First-principles data

With HSE, we obtain for zircon-type cerium(IV) silicate a lattice parameter along the a axis of 6.961 angstrom, a unit cell dimension c of 6.194 angstrom, a mass per unit volume of 5.139 g/cm³, an average nearest-neighbor distance ⟨dNN⟩ of 1.741 angstrom and a shortest interatomic distance d_min of 1.632 angstrom. Measurements on it find a = 6.956, c = 6.195 Å (diffraction).

Calculations on palladium at the nickel position (Pd_Ni) (site 1 of 5) in CrFeNi14 (P4/mmm, tetragonal) (1 in 28) with r²SCAN yield a lattice parameter along the a axis of 4.982 angstrom, a unit cell dimension c of 7.041 angstrom, an average bond length at the dopant site (12 nearest neighbors) of 2.534 angstrom and a ΔV/V (per-atom volumes) of 1.540 %.

With r²SCAN, we obtain for Pb substituting for Li (site 2 of 5) in Li4WO5 (P-1) (1 in 16) a lattice parameter along the a axis of 5.127 angstrom, a b-axis lattice constant of 5.329 angstrom, a unit cell dimension c of 8.297 angstrom, an average bond length at the dopant site (6 nearest neighbors) of 2.455 angstrom and a ΔV/V (per-atom volumes) of 12.31 %.

Calculations on Ir3Cu2 (R-3m) with r²SCAN yield a lattice parameter along the a axis of 2.687 angstrom, a unit cell dimension c of 32.00 angstrom, a mass per unit volume of 17.52 g/cm³, an average nearest-neighbor distance ⟨dNN⟩ of 2.627 angstrom and a shortest interatomic distance d_min of 2.621 angstrom.

With r²SCAN, we obtain for indium at the cadmium position (In_Cd) (next to 4 Te) in Cd4ZnSeTe4 (I-4m2, tetragonal) (1 in 20) a lattice parameter along the a axis of 4.516 angstrom, a unit cell dimension c of 32.15 angstrom, an average bond length at the dopant site (4 nearest neighbors) of 2.890 angstrom and a ΔV/V (per-atom volumes) of 0.819 %.

Calculations on niobium at the hafnium position (Nb_Hf) (site 2 of 3) in Hf3W3C4Si2 (P3m1, trigonal) (11.1% Nb) with r²SCAN (remark: doubtful: the cells may differ in a second way, such as a distortion that only some of them made, so their differences needn't come from the stated change) yield a lattice parameter along the a axis of 3.212 angstrom, an average bond length at the dopant site (3 nearest neighbors) of 2.322 angstrom and a ΔV/V (per-atom volumes) of -0.095 %.

Calculations on La2Zn5Sn (P21/m) with r²SCAN yield a lattice parameter along the a axis of 4.538 angstrom, a b-axis lattice constant of 9.103 angstrom and a unit cell dimension c of 8.663 angstrom.

Calculations on Y2CuSe (R-3m, rhombohedral) with r²SCAN yield a lattice parameter along the a axis of 3.940 angstrom and a unit cell dimension c of 21.25 angstrom.

With r²SCAN, we obtain for Na2ZrSe3 (C2/m, monoclinic) a lattice parameter along the a axis of 6.948 angstrom, a b-axis lattice constant of 12.05 angstrom and a unit cell dimension c of 7.235 angstrom. In the lab, Na2ZrSe3 (C2/m) shows a = 6.952, b = 12.01, c = 7.257 Å (single crystal, single-crystal X-ray diffraction, on the paper's own axes).

Calculations on ScHf3Al8 (P3m1, trigonal) with r²SCAN yield a lattice parameter along the a axis of 5.245 angstrom and a unit cell dimension c of 8.700 angstrom.

Calculations on rhenium at the iron position (Re_Fe) (8-fold site) in Fe3Al2Si3 (P-1, triclinic) (1 in 18) with r²SCAN yield a lattice parameter along the a axis of 4.589 angstrom, a b-axis lattice constant of 6.281 angstrom, a unit cell dimension c of 7.419 angstrom, an average bond length at the dopant site (8 nearest neighbors) of 2.500 angstrom and a ΔV/V (per-atom volumes) of 1.306 %.

With HSE06+D3, we obtain for bromine at the iodine position (Br_I) in SrHI (strontium hydride iodide) (P4/nmm, tetragonal) (12.5% Br) a lattice parameter along the a axis of 4.245 angstrom, a unit cell dimension c of 8.796 angstrom, an average bond length at the dopant site (8 nearest neighbors) of 3.267 angstrom and a ΔV/V (per-atom volumes) of -1.864 %.

Calculations on Au substituting for Ge (6-fold site) in CaGe2O5 (Pbam) (1 in 8) with HSE yield a lattice parameter along the a axis of 7.396 angstrom, a b-axis lattice constant of 8.302 angstrom, a unit cell dimension c of 5.820 angstrom, an average bond length at the dopant site (6 nearest neighbors) of 2.059 angstrom and a ΔV/V (per-atom volumes) of 2.855 %.

Calculations on lithium at the zinc position (Li_Zn) in CaZnHf2N4 (Cmcm, orthorhombic) (1 in 4) with r²SCAN yield a lattice parameter along the a axis of 3.259 angstrom, a b-axis lattice constant of 10.83 angstrom, a unit cell dimension c of 11.19 angstrom, an average bond length at the dopant site (4 nearest neighbors) of 1.914 angstrom and a ΔV/V (per-atom volumes) of -1.247 %.

With r²SCAN, we obtain for Zr7C2N5 (C2/m, monoclinic) a lattice parameter along the a axis of 5.668 angstrom, a b-axis lattice constant of 3.272 angstrom and a unit cell dimension c of 18.76 angstrom.

With GGA-PBEsol, we obtain for Na5NpO6 (C2/m, monoclinic) a lattice parameter along the a axis of 5.800 angstrom, a b-axis lattice constant of 9.959 angstrom and a unit cell dimension c of 5.730 angstrom. When it is measured, a = 5.829, b = 9.996, c = 5.758 Å (298 K, powder X-ray diffraction, on the paper's own axes).

Calculations on Au2Cu3In (P-62m) with r²SCAN yield a lattice parameter along the a axis of 4.946 angstrom, a unit cell dimension c of 4.346 angstrom, a mass per unit volume of 12.61 g/cm³, an average nearest-neighbor distance ⟨dNN⟩ of 2.722 angstrom and a shortest interatomic distance d_min of 2.715 angstrom.

Calculations on manganese at the titanium position (Mn_Ti) (site 2 of 3) in Ti4Pt3 (R-3, rhombohedral) (1 in 16) with r²SCAN (remark: doubtful: the cells may be in different spin or electronic states, so their differences needn't come from the stated change) yield a lattice parameter along the a axis of 11.98 angstrom, a unit cell dimension c of 5.377 angstrom, an average bond length at the dopant site (14 nearest neighbors) of 2.899 angstrom and a ΔV/V (per-atom volumes) of 0.335 %.

With r²SCAN, we obtain for copper at the magnesium position (Cu_Mg) in BaCaMg (I4mm, tetragonal) (1 in 9) a lattice parameter along the a axis of 4.137 angstrom, a unit cell dimension c of 14.48 angstrom, an average bond length at the dopant site (12 nearest neighbors) of 3.693 angstrom and a ΔV/V (per-atom volumes) of -2.161 %.

Calculations on bismuth at the selenium position (Bi_Se) (site 1 of 2) in Cu3PS2Se2 (Pmn2_1, orthorhombic) (1 in 8) with r²SCAN yield a lattice parameter along the a axis of 7.338 angstrom, a b-axis lattice constant of 6.603 angstrom, a unit cell dimension c of 6.306 angstrom, an average bond length at the dopant site (4 nearest neighbors) of 2.617 angstrom and a ΔV/V (per-atom volumes) of 2.099 %.

With r²SCAN, we obtain for silver at the silicon position (Ag_Si) in tetragonal diplatinum silicide (1 in 8) a lattice parameter along the a axis of 4.056 angstrom, a unit cell dimension c of 5.736 angstrom, an average bond length at the dopant site (8 nearest neighbors) of 2.624 angstrom and a ΔV/V (per-atom volumes) of 1.850 %.

Calculations on indium at the lead position (In_Pb) (site 2 of 3) in Pb6CdTe7 (I4/mmm, tetragonal) (1 in 12) with r²SCAN yield a lattice parameter along the a axis of 4.558 angstrom, a unit cell dimension c of 45.28 angstrom, an average bond length at the dopant site (6 nearest neighbors) of 3.227 angstrom and a ΔV/V (per-atom volumes) of -0.928 %.

With GGA-PBEsol, we obtain for gold at the copper position (Au_Cu) in CuAl2O4 (copper aluminate) (I4_1/amd, tetragonal) (1 in 4) a lattice parameter along the a axis of 5.770 angstrom, a unit cell dimension c of 8.184 angstrom, an average bond length at the dopant site (4 nearest neighbors) of 2.096 angstrom and a ΔV/V (per-atom volumes) of 3.139 %.

With GGA-PBEsol, we obtain for ZrTi3Fe4 (P4/mmm, tetragonal) a lattice parameter along the a axis of 4.197 angstrom and a unit cell dimension c of 5.959 angstrom.

Calculations on lead at the cobalt position (Pb_Co) in L10 CoPt (1 in 16) with GGA-PBEsol yield a lattice parameter along the a axis of 2.682 angstrom, a unit cell dimension c of 3.708 angstrom, an average bond length at the dopant site (12 nearest neighbors) of 2.769 angstrom and a ΔV/V (per-atom volumes) of 2.935 %.

Calculations on Mo substituting for Fe (next to 4 Fe and 8 Ni) in Fe5Pt2PdNi2 (P4mm) (10% Mo) with r²SCAN yield a lattice parameter along the a axis of 2.663 angstrom, a unit cell dimension c of 18.32 angstrom, an average bond length at the dopant site (12 nearest neighbors) of 2.599 angstrom and a ΔV/V (per-atom volumes) of 1.125 %.

Calculations on Ag6Al (R-3, rhombohedral) with r²SCAN yield a lattice parameter along the a axis of 7.631 angstrom, a unit cell dimension c of 7.058 angstrom, a mass per unit volume of 9.436 g/cm³, an average nearest-neighbor distance ⟨dNN⟩ of 2.822 angstrom and a shortest interatomic distance d_min of 2.817 angstrom.

Calculations on MoO3 (Pnna) with GGA-PBEsol yield a lattice parameter along the a axis of 5.570 angstrom, a b-axis lattice constant of 7.223 angstrom and a unit cell dimension c of 5.463 angstrom.

Calculations on chromium at the germanium position (Cr_Ge) in GeSe2 (germanium diselenide) (I-42d, tetragonal) (1 in 10) with r²SCAN yield a lattice parameter along the a axis of 5.911 angstrom, a unit cell dimension c of 9.610 angstrom, an average bond length at the dopant site (4 nearest neighbors) of 2.322 angstrom and a ΔV/V (per-atom volumes) of -0.798 %.

With GGA-PBEsol, we obtain for boron at the carbon position (B_C) (site 1 of 3) in CrZrTaC3 (Imm2, orthorhombic) (1 in 15) a lattice parameter along the a axis of 3.137 angstrom, a b-axis lattice constant of 4.482 angstrom, a unit cell dimension c of 9.263 angstrom, an average bond length at the dopant site (6 nearest neighbors) of 2.252 angstrom and a ΔV/V (per-atom volumes) of 0.355 %.

With r²SCAN, we obtain for MgPb2SnS4 (P-1) a lattice parameter along the a axis of 4.049 angstrom, a b-axis lattice constant of 7.086 angstrom and a unit cell dimension c of 7.099 angstrom.

Calculations on molybdenum at the tungsten position (Mo_W) in WN2 (tungsten dinitride) (Fd-3m, cubic) (1 in 8) with r²SCAN yield a lattice parameter along the a axis of 8.500 angstrom, an average bond length at the dopant site (4 nearest neighbors) of 1.835 angstrom and a ΔV/V (per-atom volumes) of -0.131 %.